Computed values

Within hybrid DFT (HSE06), Ag2Cu2O3 (I41/amd) is found to have a heat of formation of -0.4 eV per atom. Heusler Co2MnSi (Fm-3m) was studied in r2SCAN+rVV10, where its heat of formation equals -0.5 eV per atom. Measurements on Co2MnSi (Fm-3m) find a formation enthalpy of -169 kJ/mol, or -0.439 eV per atom (at 298 K, by direct synthesis calorimetry).